Calculated properties

At the PET-OMAD-S (machine-learned potential) level, hexagonal zinc monoselenide shows a formation enthalpy of -0.7 eV per atom. As measured, ZnSe (F-43m) has a formation enthalpy of -0.8447 eV/atom (298 K).
According to DFT-r2SCAN, the (10-11) surface of CaMg2Sb2 in P-3m1 (10.6 Å film) has a conduction band minimum below the vacuum level of 3.9 eV.
At the PBE0@PBE level, beta-trisilicon tetranitride(0001) surface in P6_3/m (film thickness 4.4 Å) shows a VBM depth below vacuum of 7.1 eV.
At the DFT-PBEsol level, a Ga dopant on a Cd site (GaCd) (site 3 of 3) in Cd3HgZnTe5 in Cm (1 out of 9) shows an a of 15.10 Å, a lattice parameter b of 4.507 Å, a lattice parameter c of 11.09 Å, a mean distance between the dopant and its 4 nearest neighbours of 2.704 Å and a ΔV/V (per-atom volumes) of -0.049 %.
At the DFT-PBEsol level, a neutral Nb-on-Al antisite (NbAl) in TiNbRu4Al2 in R-3m (32-atom supercell) shows an avg. 1NN radial relaxation around the defect (+ outward, − inward) of -0.011 Å and a maximum atomic displacement in the host lattice of 0.059 Å.
According to DFT (LDA), a sheet of Al2InGaTeSe3 in Cm (4 monolayers) (remark: doubtful) has a VBM depth below vacuum of 5.8 eV.
At the DFT-PBEsol level, a Ti dopant on a Hf site (TiHf) in HfNi2Si2 in I4/mmm (1 out of 5) shows an a of 3.687 Å, a lattice parameter c of 9.650 Å, a mean distance between the dopant and its 16 nearest neighbours of 2.937 Å and a ΔV/V (per-atom volumes) of -0.748 %.
According to PBE+D3(BJ), a (110) film of InSb (about 9 Å thick, with N for the outermost Sb) has a work function of 4.6 eV.
At the PET-MAD-S 1.6 (machine-learned potential) level, Al5InP2As3Sb in P1 shows a bulk modulus B of 66 GPa.
At the DFT (LDA) level, PdSn in Pnma (remark: doubtful: it includes the strain energy of another functional's geometry) shows a formation enthalpy of -0.5 eV per atom.
According to DFT-PBEsol, elemental iron (Fe) in Fm-3m (remark: doubtful) has a Voigt-Reuss-Hill Poisson ratio ν_VRH of 0.245, a speed of sound (longitudinal, polycrystalline) of 7.858 km s⁻¹, a polycrystalline shear wave velocity of 4.569 km s⁻¹ and a Debye temperature derived from elastic moduli of 703.9 K. In experiments on Fe (856-layer polytype, Im-3m), the Debye temperature is 455 K (calorimetric, from temperature where cv = 2.856R). In experiments on Fe (Im-3m), the Poisson's ratio is 0.293 (293 K), the longitudinal speed of sound is 5.9 km/s (isotropic material) and the transverse speed of sound is 3.26 km/s (polycrystal).
At the DFT-PBE level, zinc blende aluminum monophosphide(110) surface in F-43m (film thickness 7.8 Å) shows a surface energy σ of 0.9 J m-2.
At the RPBE level, the (11-20) surface plane of germanium(II) sulfide (GeS) in R3m (film thickness 7.5 Å) shows a conduction band minimum below the vacuum level of 3.8 eV. When GeS (Pnma) is measured, the electron affinity is 4.11 eV (photoemission ionisation energy minus band gap).
According to PBE+D3(BJ), a sheet of HfSeTe in P3m1 (2 monolayers) has a mean nearest-neighbour (NN) spacing of 2.735 Å, a vertical height h between the lowest and highest atoms of 9.767 Å and an average interlayer spacing of 6.393 Å.
At the DFT (LDA) level, a sheet of GeBi2Te4 in R3m (1L nanosheet) (remark: doubtful) shows a conduction band minimum below the vacuum level of 4.5 eV.
According to RPBE, ScGaN2 in C2/m (remark: doubtful: it includes the strain energy of another functional's geometry) has a formation enthalpy of -0.8 eV per atom.